Calculations on GaBNAs [Amm2] with r2SCAN+D3(BJ) yield a computed smallest direct gap of 1.971 eV.

With HSE06, we obtain for KCsS [P4$_{2}$/mmc] (in the unit cell of CsRbS) a computed smallest direct gap of 2.739 eV.

With DSH, we obtain for Mg2PbI6 [C2/m] a computed smallest direct gap of 4.408 eV.

Calculations on PbSn$_{5}$As$_{6}$ [Cm] with HSE06+D3(BJ) yield a computed smallest direct gap of 0.372 eV.

With LDA+U, we obtain for Ga$_{2}$ZnGeN$_{4}$ [I-42m] (+4.5% (001) biaxial strain, out-of-plane dimension fixed) a computed smallest direct gap of 1.138 eV. As measured, unstrained Ga2ZnGeN4 (alloy, P63mc) has a band gap of 3.02 eV.

Calculations on indium monoxide [I4/mmm] (biaxially strained by -1% in the (001) plane) with r2SCANh yield a computed smallest direct gap of 1.802 eV.

With HISS, we obtain for chlorogermane [Cmc2$_{1}$] (under 6 GPa) a computed smallest direct gap of 6.581 eV.

With HISS, we obtain for PbSr$_{3}$O$_{4}$ [Amm2] (biaxially strained by +3% in the (100) plane) a computed smallest direct gap of 3.152 eV.

With HSE06, we obtain for palladium diphosphide [C2/c] a computed smallest direct gap of 1.390 eV.

Calculations on Zn$_{3}$Mg$_{2}$S$_{4}$Te [R3m] (biaxially strained by -1.5% in the (0001) plane) with HSE06 yield a computed smallest direct gap of 1.056 eV, an energy relative to the unstrained cell of 3.868 meV/atom and a mean in-plane stress, positive in tension of -1.848 GPa.

Calculations on Al$_{2}$AgLiS$_{4}$ [I-4] with r²SCAN yield a computed smallest direct gap of 3.538 eV.

With HSE06, we obtain for Cd5SeTe4 [I-4] a computed smallest direct gap of 1.466 eV. When Cd5SeTe4 (alloy, F-43m) is measured, the band gap is 1.43 eV (photoluminescence).

Calculations on BiNa$_{2}$LiBr$_{6}$ [R3] with DD-PBE0 yield a computed smallest direct gap of 5.388 eV.

With DD-r2SCANH, we obtain for beryllium sulfide [P4$_{2}$/mnm] (uniaxial strain ε = -0.5% along [001]) a computed smallest direct gap of 5.596 eV.

With DD-PBE0, we obtain for SrBaSTe [R3m] a computed smallest direct gap of 3.303 eV.

With HSE06, we obtain for MgKPCl$_{6}$ [P312] a computed smallest direct gap of 4.101 eV.